When rhombohedral Ba₂Sr₂Bi₃SnO₁₂ in R3 is calculated with r2SCAN+rVV10, the E_form is -2.15 eV atom⁻¹.
We ran DFT (r2SCAN) on rock-salt TiN in Fm-3m and found that its E_form is -1.95 eV atom⁻¹. When TiN (Fm-3m) is measured, the formation enthalpy is -336.6 kJ/mol, or -1.744 eV/atom (face-centred cubic, 298 K).
We ran DFT (r2SCAN) on anti-rutile dititanium nitride and found that its E_form is -1.46 eV atom⁻¹. In experiments on Ti2N (P42/mnm), the formation enthalpy is -397.4 kJ/mol (handbook value quoted as experimental).
We ran DFT (r2SCAN) on AgB3O5 in Pna21 and found that its E_form is -2.17 eV atom⁻¹.
We ran PBE0 on MgSi4(CN2)3N4 in P2 and found that its E_form is -0.66 eV atom⁻¹.
When monoclinic thallium silver vanadium oxide Tl₂AgVO₄ in C2/c is calculated with r2SCAN+U, the E_form is -1.45 eV atom⁻¹.
We ran DFT (r2SCAN) on monoclinic lithium nickel oxide LiNi₄O₅ in C2/m and found that its E_form is -1.32 eV atom⁻¹.
When B2CS in I-42d is calculated with DFT (r2SCAN), the E_form is -0.23 eV atom⁻¹.
When tetragonal copper molybdenum oxide Cu₂MoO₄ in P4/nbm is calculated with r2SCAN+U, the E_form is -1.25 eV atom⁻¹.
When orthorhombic intermetallic BaAg₈ in Imm2 is calculated with DFT (PBEsol), the E_form is -0.03 eV atom⁻¹.
We ran DFT (r2SCAN) on tetragonal barium nickel germanide BaNi₂Ge₂ in I4/mmm and found that its E_form is -0.49 eV atom⁻¹.
When triclinic K₆Na₂BaPdSc₄O₁₂ in P-1 is calculated with DFT (r2SCAN), the E_form is -2.40 eV atom⁻¹.
We ran DFT (r2SCAN) on Ba2MgTe3 in Pnma and found that its E_form is -1.76 eV atom⁻¹.
We ran DFT (r2SCAN) on monoclinic zinc diarsenide and found that its E_form is -0.17 eV atom⁻¹. Measurements on ZnAs2 (P21/c) find a formation enthalpy of -0.11 eV/atom (298 K).
We ran r2SCAN+rVV10 on monoclinic titanium tungsten oxide TiWO₄ in C2/m and found that its E_form is -2.74 eV atom⁻¹.
When CoS in F-43m is calculated with DFT (r2SCAN), the E_form is -0.51 eV atom⁻¹. In experiments on CoS (P63/mmc), the formation enthalpy is -80.8 kJ/mol (298 K).